α-P4S3 by optB86b-vdW -> ΔEf -0.13 eV atom⁻¹ [experiment: formation enthalpy -154.4 kJ/mol (orthorhombic, 298 K)]
SrO2 (space group I4/mmm) by BLYP -> computed band gap 2.84 eV
Tl6SI4 (space group P4/mnc) by optB88-vdW -> computed band gap 1.60 eV [experiment: band gap 2.04 eV]
ferroelectric NaNO2 by revPBE -> ΔEf -0.78 eV atom⁻¹ [experiment: formation enthalpy -358.7 kJ/mol (298 K)]
RbSb (space group P212121) by revPBE+D3 -> ΔEf -0.36 eV atom⁻¹ [experiment: formation enthalpy -100 kJ/mol, or -0.5182 eV/atom (298.15 K, National Bureau of Standards selected value)]
TiAu2 (space group I4/mmm) by PBE -> ΔEf -0.45 eV atom⁻¹
zinc blende ZnS (space group F-43m) by r2SCAN+rVV10 -> incompressibility 81 GPa [experiment: bulk modulus 77.1 GPa (sphalerite, 298 K, adiabatic, from single-crystal constants)]
trigonal Bi2Mg3 by r2SCAN0 -> a 4.644 Å, length of lattice vector c 7.357 Å [experiment: a = 4.68, c = 7.42 Å (D5_2 type)]
orthorhombic perovskite ScNdO3, using the r²SCAN-relaxed structure by G₀W₀@PBE (remark: 4f levels left out) -> computed band gap 6.72 eV [experiment: ScNdO3 (Pnma): band gap 5.52 eV (film, ellipsometry)]
BaAg2SnS4 (space group I222) by PBE -> atomic volume 26.1 Å^3/atom [experiment: volume 24.78 Å³/atom (diffraction)]
full-Heusler SnMnCo2 by BEEF-vdW -> μ_spin(Co) 1.01 μ_B, μ_spin(Mn) 3.25 μ_B [experiment: ordered moment 0.75 μB (L2_1, for Co), ordered moment 4 μB (L2_1, for Mn)]
HgYCsSe3 (space group Cmcm) by HSE06 -> atomic volume 32.2 Å^3/atom [experiment: volume 30.65 Å³/atom (153 K, diffraction)]
Cr23C6 (space group Fm-3m) by revPBE+D3 -> a 10.422 Å [experiment: a = 10.66 Å (face-centred cubic)]
double perovskite WMgBa2O6 by revPBE+D3 (remark: without LO-TO splitting) -> highest optical phonon frequency at Γ 796 cm^-1 [experiment: highest zone-centre phonon 817 cm⁻¹ (ordered perovskite, nu1 mode of WO6 octahedron, Raman)]
CrSi (space group P213) by vdW-DF3-opt2 -> μ_spin(Cr) 0.00 μ_B
FeCaSi2O6 hedenbergite by PBEsol+U (remark: on the crystal relaxed again in that, with a U of 3.5 eV on Fe) -> total (electronic + ionic) dielectric constant 9.8 [experiment: static permittivity 8.99 (hedenbergite, diopside type)]